evGW0 from r²SCAN run on Cd2ZnS3 (Imm2) finished: lowest direct quasiparticle bandgap at the evGW₀ level = 2.78 eV
r2SCAN meta-GGA run on low-temperature orthorhombic La2NiO4 finished: ρ = 7.02 g/cc, formation energy with respect to competing phases = -5 meV/atom, cohesive energy E_c = 6.38 eV per atom [observed: La2NiO4 (Fmmm): density = 7.02 g/cm³ (powder, 298 K, from literature cell parameters, X-ray density)]
r²SCAN+U, scaled to measurement run on Mg2Ga2Te2S3 (P-3m1) finished: r2SCAN+U-derived photon energy of Mn(II) emission = 1.74 eV
r²SCAN+rVV10 run on In27SbP26 (F-43m) finished: shear modulus μ = 33 GPa, elastic modulus = 86 GPa
r2SCAN meta-GGA run on Ca4TeS3 (I4/mmm) finished: ρ = 3.12 g/cc, formation energy with respect to competing phases = 78 meV/atom, cohesive energy E_c = 4.68 eV per atom
the RPA on parting layers (on PBEsol's orbitals, with r²SCAN+D4's spacing and relaxation) run on α-GeSe (Pnma) finished: RPA exfoliation energy = 28.5 meV Å⁻²
r²SCAN+rVV10 run on K2ZnCl4 (Pnma) finished: enthalpy of formation = -1.96 eV per atom
r²SCAN+rVV10 run on Cu3SbSe4 (I-42m) finished: enthalpy of formation = -0.22 eV per atom [observed: formation enthalpy = -178.6 kJ/mol (powder, 298 K, EMF)]
r²SCAN+rVV10 run on CO2 (R-3c), (10-14) surface finished: surface energy = 0.12 J m-2
a search for surface states (r²SCAN) run on Zn2SiO4-III (remark: may differ on a face or cut of like energy) finished: calculated in-gap extent of unoccupied surface states below the bulk CBM = 0.00 eV, calculated band gap narrowing due to occupied surface states = 0.38 eV, calculated portion of the bandgap spanned by surface states = 0.38 eV
r2SCAN meta-GGA run on Lu3Cu3Ga8 (Immm), (011) face finished: surface energy = 1.17 J m-2
r²SCAN+rVV10 run on ZnBe2Se3 (Cc) finished: ρ = 4.74 g/cc, formation energy with respect to competing phases = 12 meV/atom, cohesive energy E_c = 3.82 eV per atom
r2SCAN meta-GGA run on HfCo3B2 (P6/mmm) finished: net spin moment = 0.00 μB/atom
r2SCAN meta-GGA run on Fe6AlSn (P4/mmm) finished: ρ = 7.69 g/cc, formation energy with respect to competing phases = 86 meV/atom, cohesive energy E_c = 4.37 eV per atom, total DOS at the Fermi energy = 0.50 per eV per atom
r2SCAN meta-GGA run on Ga16Mo7O42(SO6) (Fmmm), (111) face finished: surface energy = 0.64 J m-2
r²SCAN+U run on MnFeSiO5 (Pnnm) finished: enthalpy of formation = -2.33 eV per atom
band alignment in G0W0 (on r²SCAN's bands) run on Y3AlO6 (Cmc21), (010) face finished: G0W0 ionization potential = 8.54 eV, electron affinity χ at the G_0W_0 level = 1.77 eV
r2SCAN meta-GGA run on Zr5AlSb3 (P63/mcm), oxygen interstitial (O_{i}) finished: single-atom oxygen binding energy in the host = 2.64 eV, volume occupied by a single inserted O atom = 8.5 Å^3, change in the cell's net magnetic moment due to a single oxygen interstitial = 0.00 μB
r²SCAN+rVV10 run on ordered inverse spinel Zn2TiO4, (001) face (remark: may be polar) finished: surface energy = 1.84 J m-2
r2SCAN meta-GGA run on CaHg(CO3)2 (R-3) finished: calculated E_g (direct) = 3.38 eV
r²SCAN+rVV10 run on K2HgGeTe4 (I-42m) finished: incompressibility = 22 GPa
r²SCAN+rVV10 run on TiSn2S4 (Pbam) finished: shear modulus μ = 18 GPa, elastic modulus = 43 GPa
r2SCAN meta-GGA run on cation-ordered rock salt Li3NbO4 finished: ρ = 3.99 g/cc, formation energy with respect to competing phases = -35 meV/atom, cohesive energy E_c = 5.44 eV per atom
r2SCAN meta-GGA run on PbNb2O6 (C2/c) finished: net spin moment = 0.00 μB/atom
r2SCAN meta-GGA run on LaMg4Al2 (P42/mnm) finished: ρ = 2.90 g/cc, formation energy with respect to competing phases = 67 meV/atom, cohesive energy E_c = 2.73 eV per atom, total DOS at the Fermi energy = 0.59 per eV per atom
HSE06 hybrid DFT run on NaBiSe2 (R-3m) finished: calculated energy gap = 1.69 eV
r2SCAN meta-GGA run on Bi3InS6 (P21/m) finished: ε_∞ (r2SCAN) = 9.92
r2SCAN meta-GGA run on Th3Ga2 (P4/mbm) finished: atomic volume = 27.2 Å^3/atom [observed: volume = 27.03 Å³/atom (diffraction)]
r2SCAN meta-GGA run on La4ScTe5 (R-3m) finished: atomic volume = 32.4 Å^3/atom
r2SCAN meta-GGA run on AlTaO4 (Pbcn), (001) face finished: semilocal EA = 4.23 eV, semilocal IP = 8.12 eV
r2SCAN meta-GGA run on SnGe2O6 (C2/c) finished: enthalpy of formation = -1.74 eV per atom
r²SCAN+U+rVV10 run on Mg4VO5 (I4/m) finished: net spin moment = 0.00 μB/atom